{"compound": "frankdicksonite (BaF2)", "method": "vdW-DF-cx", "isotropic shear modulus [GPa]": 24.6, "isotropic Young's modulus [GPa]": 64.8, "isotropic Poisson's ratio": 0.316, "elastic constant C11 [GPa]": 91.6, "elastic constant C12 [GPa]": 42.2, "elastic constant C13 [GPa]": 42.2, "observed": "shear modulus 25 GPa (cubic, polycrystal, 293 K), Young's modulus 65 GPa (cubic, 293 K, polycrystal average from single-crystal data), Poisson's ratio 0.31 (cubic, 293 K, polycrystal average from single-crystal data), C11 89.48 GPa (fluorite, single crystal, 295 K, adiabatic), C12 40 GPa (300 K)"}
{"compound": "Re2C", "space_group": "P63/mmc", "method": "PBE+D3", "isotropic shear modulus [GPa]": 280, "isotropic Young's modulus [GPa]": 688, "isotropic Poisson's ratio": 0.227, "elastic constant C11 [GPa]": 760, "elastic constant C12 [GPa]": 233, "elastic constant C13 [GPa]": 209}
{"compound": "CuBiOSe", "space_group": "P4/nmm, No. 129", "method": "r2SCAN0", "isotropic shear modulus [GPa]": 38.7, "isotropic Young's modulus [GPa]": 102, "isotropic Poisson's ratio": 0.317, "elastic constant C11 [GPa]": 168, "elastic constant C12 [GPa]": 70.8, "elastic constant C13 [GPa]": 63.5, "observed": "Young's modulus 76.5 GPa (tetragonal, ZrSiCuAs type), Poisson's ratio 0.25 (298 K)"}
{"compound": "triclinic WCuO4", "method": "rev-vdW-DF2", "isotropic shear modulus [GPa]": 52.3, "isotropic Young's modulus [GPa]": 135, "isotropic Poisson's ratio": 0.288, "elastic constant C11 [GPa]": 169, "elastic constant C12 [GPa]": 102, "elastic constant C13 [GPa]": 94.9}
{"compound": "PbCrO4", "space_group": "P21/c", "method": "rev-vdW-DF2", "isotropic shear modulus [GPa]": 21.3, "isotropic Young's modulus [GPa]": 55.8, "isotropic Poisson's ratio": 0.309, "elastic constant C11 [GPa]": 107, "elastic constant C12 [GPa]": 21.4, "elastic constant C13 [GPa]": 30.5}
{"compound": "EuTiO3", "space_group": "Pm-3m", "method": "vdW-DF-cx", "isotropic shear modulus [GPa]": 108, "isotropic Young's modulus [GPa]": 273, "isotropic Poisson's ratio": 0.260, "elastic constant C11 [GPa]": 361, "elastic constant C12 [GPa]": 104, "elastic constant C13 [GPa]": 104, "observed": "Young's modulus 280 GPa (from the resonant ultrasound elastic moduli of Li et al.), C11 307.2 GPa (cubic perovskite, single crystal, 288 K, resonant ultrasound spectroscopy), C12 107.1 GPa (at 288 K, by resonant ultrasound spectroscopy, on a single crystal)"}
{"compound": "sillenite-type TiBi12O20", "method": "LAK", "isotropic shear modulus [GPa]": 29.3, "isotropic Young's modulus [GPa]": 74.9, "isotropic Poisson's ratio": 0.280, "elastic constant C11 [GPa]": 116, "elastic constant C12 [GPa]": 26.8, "elastic constant C13 [GPa]": 26.8, "observed": "C11 112 GPa (295 K, piezoelectric resonance), C12 28 GPa (295 K)"}
{"compound": "hcp Er", "method": "OFR2", "isotropic shear modulus [GPa]": 31.8, "isotropic Young's modulus [GPa]": 77.8, "isotropic Poisson's ratio": 0.223, "elastic constant C11 [GPa]": 90.9, "elastic constant C12 [GPa]": 28.1, "elastic constant C13 [GPa]": 22.4, "observed": "shear modulus 28.3 GPa (hexagonal), Young's modulus 74.75 GPa, Poisson's ratio 0.237 (298 K), C11 84.1 GPa (hexagonal, single crystal, 298 K), C12 29.29 GPa (hcp, 300 K), C13 22.6 GPa (single crystal)"}
{"compound": "hcp Ho", "method": "r2SCAN", "isotropic shear modulus [GPa]": 30.5, "isotropic Young's modulus [GPa]": 74.1, "isotropic Poisson's ratio": 0.214, "elastic constant C11 [GPa]": 87.3, "elastic constant C12 [GPa]": 29.7, "elastic constant C13 [GPa]": 16.9, "observed": "shear modulus 26.7 GPa (hcp), Young's modulus 64.8 GPa (hcp, 300 K), Poisson's ratio 0.231 (hcp, 300 K), C11 76.2 GPa (hcp, single crystal, 300 K), C12 25.6 GPa (hexagonal, single crystal, 298 K), C13 21 GPa (single crystal)"}
{"compound": "alpha-NiS", "space_group": "P63/mmc", "method": "PBE+D3", "remark": "D3 may have made this false", "isotropic shear modulus [GPa]": 21.4, "isotropic Young's modulus [GPa]": 61.3, "isotropic Poisson's ratio": 0.430, "elastic constant C11 [GPa]": 193, "elastic constant C12 [GPa]": 146, "elastic constant C13 [GPa]": 106}
{"compound": "CaTi2O4-type Cr2MgO4", "method": "optB88-vdW", "isotropic shear modulus [GPa]": 98.4, "isotropic Young's modulus [GPa]": 252, "isotropic Poisson's ratio": 0.281, "elastic constant C11 [GPa]": 349, "elastic constant C12 [GPa]": 114, "elastic constant C13 [GPa]": 72.6}
{"compound": "half-Heusler SnNiTi", "space_group": "F-43m, No. 216", "method": "LDA", "isotropic shear modulus [GPa]": 78.1, "isotropic Young's modulus [GPa]": 200, "isotropic Poisson's ratio": 0.278, "elastic constant C11 [GPa]": 263, "elastic constant C12 [GPa]": 93.4, "elastic constant C13 [GPa]": 93.4, "observed": "shear modulus 67.5 GPa (half-Heusler, isotropic polycrystal, printed as c44, RUS), Young's modulus 171.6 GPa (half-Heusler, polycrystal, RUS), Poisson's ratio 0.271 (half-Heusler, polycrystal, RUS)"}